Computed values

According to DFT-PBE, monoclinic Mg5Se2Te3(100) (space group C2/m) (film thickness 9.2 Å) has a calculated band gap of 1.52 eV.

At the DFT (LDA) level, a 2D sheet of monoclinic WMoS2Se2 (space group Pm) (2-layer) shows a calculated band gap of 1.15 eV. Experiment gives WMoS2Se2 (alloy, P63/mmc) an optical gap of 1.74 eV (nanostructure, UV-Vis absorbance).

According to HSE06@PBE, monoclinic Ag10P2S8I3Cl (space group Cm) has a calculated band gap of 2.25 eV.

At the HSE06@PBE level, a 2D sheet of stibnite (Sb2S3) (1L) shows a calculated band gap of 1.98 eV. Experimentally, bulk Sb2S3 (stibnite, Pnma) has a band gap of 1.72 eV.

At the DFT (LDA) level, monoclinic Sc3In2N5 (space group C2/m) shows a calculated band gap of 1.30 eV.

At the HSE03 level, zincblende MgTe shows a calculated band gap of 3.06 eV. As measured, it has a band gap of 3.4 eV (zincblende, direct, low temperature).

According to revPBE, trigonal CoRhAl(11-20) (space group P3m1) (film thickness 4.0 Å) has a calculated band gap of 0.00 eV.

At the DFT (r2SCAN) level, orthorhombic Hg4SeS3 (space group Pmm2) shows a calculated band gap of 0.00 eV.

According to DFT-PBE, rhombohedral SnGe(0001) (space group R-3m) (14.4 Å layer with hydrogen surface passivation) has a calculated band gap of 0.00 eV.

According to r2SCAN+D3(BJ), the (010) surface of SnSiO4 (space group Cmmm) (12.9 Å film) has a calculated band gap of 2.03 eV.

At the hybrid DFT (HSE06) level, naquite (FeSi) (remark: doubtful: the step to a band edge, which was taken from another method's bands, may not hold here) shows a calculated band gap of 1.43 eV. In the lab, it shows a band gap of 0.06 eV (cubic, approximate, below 100 K; gap closes at higher temperature).

At the DFT-PBE level, the (111) surface of CaCl2 (space group Fm-3m) (11.5 Å film) shows a calculated band gap of 5.12 eV. Experiment gives bulk CaCl2 (Pnnm) a band gap of 10.5 eV (single crystal, XPS and quantum yield).

According to DFT-PBE, rhombohedral KNaNb2O6 (space group R3) has a calculated band gap of 3.94 eV.

According to optB88-vdW, cubic perovskite CsPbI3 has a calculated band gap of 1.50 eV.

According to hybrid DFT (HSE06), monoclinic OsSbSe(010) (space group P2_1/c) (film thickness 9.5 Å) has a calculated band gap of 0.00 eV.

At the DFT-PBE level, cubic HfFeSe(110) (space group F-43m) (film thickness 4.1 Å) (remark: doubtful: the gap is so narrow that the bands may be crossed or inverted) shows a calculated band gap of 0.07 eV.

At the revPBE+D3 level, the (110) surface of AlSb (space group F-43m) (8.7 Å film) shows a calculated band gap of 0.83 eV. When bulk AlSb (zincblende, F-43m) is measured, the band gap is 1.62 eV.

At the DFT-PBEsol level, a (110) slab of orthorhombic tridymite (SiO2) (space group C222_1) (film thickness 4.4 Å) shows a calculated band gap of 5.55 eV. Experimentally, bulk SiO2 (amorphous, fused silica) has a band gap of 9.0 eV (298 K).

According to hybrid DFT (HSE06), the (010) surface of Zr4CrN5 (space group Immm) (6.8 Å film) has a calculated band gap of 0.00 eV.

At the HSE06@PBE level, a 2D sheet of 3R-MoS2 (3-layer) shows a calculated band gap of 1.51 eV.

At the DFT (r2SCAN) level, orthorhombic WMnCo2P2 (space group Pmn2_1) shows a calculated band gap of 0.00 eV.

At the DFT-PBEsol level, orthorhombic Ru2NiSi6(100) (space group Immm) (film thickness 3.9 Å) shows a calculated band gap of 0.00 eV.

According to HSE06@PBE, PbSb2O6-type CaSb2O6 (space group P-31m) has a calculated band gap of 4.76 eV. In the lab, CaSb2O6 (P-31m) shows a band gap of 3.6 eV (layered structure).

At the DFT-PBE level, rhombohedral Ga5N2P2As(11-20) (space group R3m) (film thickness 3.6 Å) shows a calculated band gap of 2.21 eV.